With DD-r2SCANH, we obtain for orthorhombic Sr$_{2}$BaO$_{3}$ [Immm, No. 71] a theoretical widest band gap in the vicinity of the Fermi level of 5.100 eV and a theoretical electronic gap between occupied and empty levels of 5.100 eV. Calculations on SC16 GaAs with HISS yield a theoretical widest band gap in the vicinity of the Fermi level of 0.344 eV and a theoretical electronic gap between occupied and empty levels of 0.344 eV. As measured, GaAs (cubic, F-43m) has a band gap of 1.35 eV. With HISS, we obtain for rutile GeO$_{2}$ a theoretical widest band gap in the vicinity of the Fermi level of 4.990 eV and a theoretical electronic gap between occupied and empty levels of 4.990 eV. Experimentally, it has a band gap of 4.68 eV (rutile). With r2SCAN+rVV10, we obtain for hexagonal MoTe$_{2}$ a theoretical widest band gap in the vicinity of the Fermi level of 0.871 eV and a theoretical electronic gap between occupied and empty levels of 0.871 eV. When it is measured, the band gap is 0.88 eV (2H, 300 K, infrared measurement at ambient conditions). Calculations on trigonal Sn$_{2}$Ge$_{2}$SSe$_{7}$ [P3m1, No. 156] with HSE06+D3(BJ) yield a theoretical widest band gap in the vicinity of the Fermi level of 0.528 eV and a theoretical electronic gap between occupied and empty levels of 0.528 eV. Calculations on substitutional P on the Si site (site 3 of 7) in monoclinic Ge$_{5}$Si$_{7}$ [Pm, No. 6] (1-in-14 replacement) with HSE06 hybrid DFT yield a theoretical widest band gap in the vicinity of the Fermi level of 0.641 eV and a theoretical electronic gap between occupied and empty levels of 0.000 eV. Calculations on Zn substituting for Ag (site 2 of 2) in LiAg2SbSe4 [I-4] (1 in 8) with HSE06 hybrid DFT (remark: doubtful) yield a theoretical widest band gap in the vicinity of the Fermi level of 0.663 eV. Calculations on orthorhombic Ga$_{2}$SnO$_{4}$ [Ama2, No. 40] with WC yield a theoretical widest band gap in the vicinity of the Fermi level of 2.951 eV and a theoretical electronic gap between occupied and empty levels of 2.951 eV. With TPSSh, we obtain for Cs2BaSn2Te4 [C2/m] a theoretical widest band gap in the vicinity of the Fermi level of 1.185 eV and a theoretical electronic gap between occupied and empty levels of 1.185 eV. Calculations on substitutional Si on the C site in trigonal Sc$_{2}$CF$_{2}$ [P$\bar{3}$m1, No. 164] (x_Si = 25%) with HISS yield a theoretical widest band gap in the vicinity of the Fermi level of 1.239 eV and a theoretical electronic gap between occupied and empty levels of 1.239 eV. With HSE06 hybrid DFT, we obtain for substitutional Ga on the Cd site (next to 1 S and 3 Se) in rhombohedral Cd$_{5}$MgS$_{2}$Se$_{4}$ [R3, No. 146] (1-in-10 replacement) a theoretical widest band gap in the vicinity of the Fermi level of 1.641 eV and a theoretical electronic gap between occupied and empty levels of 0.000 eV. Calculations on monoclinic MnCd$_{2}$SbO$_{6}$ [C2/m, No. 12] with AM05 (remark: not the ground state) yield a theoretical widest band gap in the vicinity of the Fermi level of 0.490 eV and a theoretical electronic gap between occupied and empty levels of 0.490 eV.